DFT results

| Formula | Space group | Case | Theory | Remark | Result | experimental value |
|---|---|---|---|---|---|---|
| AgCu₂Ge | No. 6 | with the lattice vectors of AgCu₂Sn | PBE+D3(BJ) | - | density of states N(E) averaged over approximately E_F ± 0.2 eV 0.304 states/eV per atom | - |
| SrZrO3 | Cmcm | - | GGA-PBEsol | - | atomic volume 14 Å³/atom | SrZrO3 (Pnma): volume = 13.79 Å³/atom (diffraction) |
| Au3CuSn4 | Pmma | +2% uniaxial strain along [001] | r²SCAN | - | density of states N(E) averaged over approximately E_F ± 0.4 eV 0.346 states/eV per atom | - |
| strontium metaplumbate | No. 221 | - | vdW-DF-cx | - | density of states N(E) averaged over approximately E_F ± 0.2 eV 0.144 states/eV per atom | - |
| TaSb₂VO₁₀ | No. 38 | - | GGA-PBE | doubtful: it includes the strain energy of another functional's geometry | E_f -1.6 eV per atom | - |
| W₄Se₅S₃ | No. 8 | - | HSE06+D3(BJ) | - | calculated lowest direct bandgap 1.841 eV | - |
| Hf4TaC5 | R-3m | - | PET-OMAD-S (machine-learned potential) | without LO-TO splitting | top zone-centre optical mode 680 1/cm | - |
| SrGeSe₃ | No. 155 | - | GGA-PBE | doubtful | density of states N(E) averaged over approximately E_F ± 0.2 eV 0.307 states/eV per atom | - |
| Fe3Sn | P63/mmc | spins ferromagnetic | GGA-PBEsol | - | net magnetization 1.6 μ_B/atom | Fe3Sn (P63/mmc): saturation moment per atom = 1.7 μB (single crystal, 2 K, SQUID magnetometry) |
| Na₃Ag₃O₂I₂ | No. 115 | (001) biaxial strain, ε = -2% | GGA-PBEsol | - | atomic volume 19 Å³/atom | - |
| CeRu₂Si₂ | No. 139 | -1.5% (001) biaxial strain, out-of-plane dimension fixed | GGA-PBEsol | - | mean NN distance 2.511 angstrom; minimum first-shell coordination distance d_min of Ru 2.352 angstrom; maximum distance from Ru to its first-shell neighbors 2.352 angstrom | - |
| Cs₄SnS₄ | No. 215 | (001) biaxial strain, ε = +1.2% | GGA-PBEsol | - | atomic volume 38 Å³/atom | - |
| Cu₂Al₂S₃Se | No. 5 | - | GGA-PBEsol | doubtful | unit-cell edge length a 11.86 angstrom; mean distance d_avg of the 4 nearest atoms from the Al site 2.305 angstrom | - |
| Sn3SiC2 | P3m1 | +2.4% biaxial strain in the (0001) plane | LDA | - | density of states N(E) averaged over approximately E_F ± 0.2 eV 0.331 states/eV per atom | - |
| indium sesquitelluride | - | two-dimensional (2D) nanosheet, biaxially strained in plane by +2% | PBE+D2 | - | calculated bandgap 0.0 eV | - |
| Na2ZrWS4 | P-6m2 | +1.5% biaxial strain in the (11-20) plane | GGA-PBE | - | unit-cell edge length a 3.550 angstrom; lattice constant c 14.35 angstrom; calculated density 4.835 g/cm3; mean NN distance 2.600 angstrom; minimum first-shell coordination distance d_min of Zr 2.605 angstrom; maximum distance from Zr to its first-shell neighbors 2.623 angstrom | - |
| HfGeSi₂O₈ | No. 17 | - | r²SCAN | - | hole eff. mass (directional harmonic avg.) 1.936 m_0; ΔE relative to the C222 configuration -35.35 meV per atom | - |
| BaSeO | Cc | - | GGA-PBEsol | - | atomic volume 24 Å³/atom | - |
| Ag2Cu3 | R-3m | - | SevenNet-l3i5 (machine-learned potential) | - | atomic volume 14 Å³/atom | - |
| Ba₂Mn₂Sb₂O | No. 194 | with the lattice vectors of Ba₂Mn₂Bi₂O | GGA-PBE | - | density of states N(E) averaged over approximately E_F ± 0.4 eV 0.369 states/eV per atom; spin polarization near the Fermi level -23.18 %; largest atomic spin magnetic moment 4.115 μ_B | - |
| SiTi | I-4m2 | - | GGA-PBEsol | - | E_f -0.3 eV per atom | SiTi (Pnma): formation enthalpy = -39.2 kcal/mol (298 K) |
| ZrSi₄Ge₅ | No. 160 | - | GGA-PBE | - | E_f 0.1 eV per atom | - |
| AlB₇N₈ | No. 25 | - | GFN1-xTB (tight binding) | doubtful: it relaxed to a cell whose proportions differ from the given one's by over 8% | atomic volume 11 Å³/atom | - |
| Cu₈SeS₄Te₃ | No. 35 | - | GGA-PBEsol | - | calculated bandgap 0.0 eV | - |
| HfVTi₂O₈ | No. 3 | with the lattice vectors of HfZrTi₂O₈ | GGA-PBEsol | - | net magnetization 0.1 μ_B/atom | - |
| La₃LuO₆ | No. 8 | - | LDA | doubtful | hole eff. mass (directional harmonic avg.) 2.720 m_0 | - |
| RbInCuN2 | P-4m2 | - | LAK | - | net magnetization 0.2 μ_B/atom | - |
| rutile-type vanadium difluoride | - | (001) biaxial strain, ε = -0.5% | HSE03 | - | net magnetization 1.0 μ_B/atom | - |
| Zn₇SSe₆ | No. 44 | +2.4% [100] uniaxial strain | GGA-PBEsol | - | maximum distance from S to its first-shell neighbors 2.378 angstrom; avg. transverse strain ε_T -0.725 % | - |
| silicon dicarbide | No. 164 | (0001) biaxial strain, ε = +0.5% | GGA-PBEsol | - | softest optical mode frequency at q = 0 (negative if unstable) 199.2 1/cm | - |
| Ge₅Si₁₁ | No. 6 | +1% (001) biaxial strain, out-of-plane dimension fixed | PBE+rVV10L | - | hole eff. mass (directional harmonic avg.) 0.164 m_0 | - |
| Cd₃Zn₅O₈ | No. 38 | with the lattice vectors of Mg₃Zn₅O₈ | HSE06@PBE | - | calculated bandgap 1.9 eV | - |